First-principles data

compound; space group; case; method; remark; volume [Å³/atom]; experimental value
wurtzite AlSb; P63mc; -; PBE+D3; -; 29.5; AlSb (F-43m): volume 28.86 Å³/atom (diffraction)
tetragonal ZrSnS4; I-4; -; GGA-PBEsol; -; 27.6; -
monoclinic ordered MgSe0.25Te0.75; Cm; (001)-plane biaxial strain: -1.5%; GGA-PBEsol; -; 31.3; -
YB6; Pm-3m; -; optB88-vdW; -; 9.8; -
monoclinic ordered Cd0.5Zn0.5WO4; P2; -; SevenNet-0 (machine-learned potential); -; 12.4; -
SnGeSeTe; Pm; at 0.5 GPa; DFT-LDA; -; 26.0; -
trigonal ordered W0.5Mo0.5Se2; P3m1; -; vdW-DF-C09; -; 19.8; -
monoclinic Sn5SbAs6; Cm; -; GGA-PBE; -; 26.2; -
hexagonal InVP2Cl2; P-6m2; -; PBE+D3(BJ); -; 21.6; -
hexagonal HfTaMn4; P63/mmc; -; GGA-PBE; -; 13.5; -
HgBe3S2Se2; P3m1; -; WC; -; 18.1; -
monoclinic BiMnSnO5; C2/m; -; PBE+U; -; 15.3; -
hexagonal WP; P-6m2; ε_[11-20] = +2%, uniaxial; GGA-PBE; -; 14.8; unstrained WP (Pnma): volume 14.39 Å³/atom (diffraction)
rhombohedral ScAlO3; R3c; -; GGA-PBEsol; -; 9.7; ScAlO3 (Pnma): volume 9.30 Å³/atom (293 K, diffraction)
hexagonal NbC; P63/mmc; -; GGA-PBE; -; 11.3; NbC (Fm-3m): volume 11.16 Å³/atom (diffraction)
Bi4Se3Te3; Pm; -; GGA-PBEsol; -; 30.7; -
rhombohedral Zr2W2C3; R3m; -; PET-OMat-S (machine-learned potential); -; 12.8; -
orthorhombic ZrGeH2; Pmm2; -; PET-OMat-S (machine-learned potential); doubtful: it relaxed to a cell whose proportions differ from the given one's by over 8%; 12.2; -
tetragonal ordered In0.75Ga0.25Te; I422; (001)-plane biaxial strain: +1%; DFT-LDA; -; 29.0; -
cubic TiPtAl2; Fm-3m; -; r²SCAN; -; 14.9; -
monoclinic Zr4Nb2CN5; Pm; (100)-plane biaxial strain: +1%; SevenNet-l3i5 (machine-learned potential); -; 12.1; -
hexagonal ordered Ta0.5Nb0.5C; P-6m2; -; DFT-LDA; -; 11.1; -
cubic Gd3YNi4Sb4; P-43m; external pressure of 12 GPa; GGA-PBEsol; -; 18.9; -
orthorhombic AlB3N2As2; Pmm2; -; DFT-LDA; -; 13.0; -
orthorhombic FeB; Cmcm; -; MACE-MPA-0 (machine-learned potential); -; 7.8; FeB (Pnma): volume 8.23 Å³/atom (300 K, diffraction)
hexagonal BN; P-6m2; (0001)-plane biaxial strain: -2.4%; DFT-LDA; -; 8.3; unstrained BN (F-43m): volume 5.91 Å³/atom (diffraction)
monoclinic CdSnO3; C2/m; ε_[010] = -1.2%, uniaxial; r²SCAN; -; 13.6; -
tetragonal SnHgSe2; P-4m2; -; DFT-LDA; -; 32.0; -
MgPdTe4; P21/c; +1% biaxial strain in the (010) plane; PET-MAD-S 1.6 (machine-learned potential); -; 27.8; -
hexagonal Mg2MoN2Br; P-6m2; -; PET-MAD-S 1.6 (machine-learned potential); -; 13.6; -
O3-NaVO2; -; (001)-plane biaxial strain: +1.5%; SevenNet-l3i5+D3(BJ) (machine-learned potential); not the ground state; 10.9; -
ZrNbP; Pnma; +2.4% biaxial strain in the (001) plane; GGA-PBEsol; -; 17.2; unstrained ZrNbP (Pnma): volume 17.08 Å³/atom (diffraction)